Simulation summary

Task: estimate the PBEsol result for MgScIrSi (space group F-43m).
Answer: volume 15 Å³/atom

Q: What does PET-OMAD-S (machine-learned potential) give for Sr3Ag2Mg2P4 (space group P-3m1) (-2% biaxial strain in the (10-10) plane)?
A: The volume is 22 Å³/atom.

Task: estimate the r2SCAN result for Mg3ZnSe4 (space group Amm2) (+1% biaxial strain in the (010) plane).
Answer: volume 27 Å³/atom

Q: What does r2SCAN give for AgCNS (space group R3m) (+1% strain applied along the [1-100] axis)?
A: The volume is 23 Å³/atom.
Experiment gives unstrained AgCNS (C2/c) a volume of 18.00 Å³/atom (293 K, diffraction).